Task: estimate the PBE result for Ba2LaTaO6 [R-3] (-0.75% uniaxial strain along [0001]).
Answer: theoretical smallest direct gap 3.763 eV

Q: What does LDA give for ordered W0.375Mo0.625 [Cmm2] (remark: doubtful: it includes the strain energy of another functional's geometry)?
A: The formation energy is 0.03 eV/atom.

Task: estimate the PBE result for SnGeSi2O8 [Pmmm].
Answer: hole mass (harmonic mean over directions) 1.438 m_e

Q: What does PET-MAD-S 1.6 (machine-learned potential) give for GaAl4P2Sb3 [R3m]?
A: The volume is 25.6 Å³/atom.

Q: What does optB86b-vdW give for TiN (+3% biaxial strain in the (001) plane)?
A: The density of states within about 0.2 eV of the Fermi level is 0.453 states/eV per atom, the mean Fermi velocity is 6.639 10⁵ m/s, the energy relative to the unstrained cell is 32.43 meV/atom and the mean in-plane stress, positive in tension is 17.20 GPa.

Q: What does PBE give for ordered Ge0.25Si0.75O2 [Pmmm] (+2.25% shear strain between [001] and [100])?
A: The energy relative to the unstrained cell is 2.434 meV/atom and the shear stress is 4.078 GPa.

Task: estimate the PBEsol result for an isolated sheet of MoReS4 (+0.5% uniaxial strain along a shortest lattice vector).
Answer: lattice constant a 3.099 Å, lattice constant b 5.454 Å, mean distance to the nearest neighbour 2.377 Å, height between the outermost atoms 3.282 Å, shortest distance from Re to its first shell of neighbours 2.360 Å and longest distance from Re to its first shell of neighbours 2.395 Å

In experiments on SnO2 (P42/mnm), the volume is 11.92 Å³/atom (diffraction).
Task: estimate the PBE result for fluorite-type SnO2 [Fm-3m].
Answer: volume 11.2 Å³/atom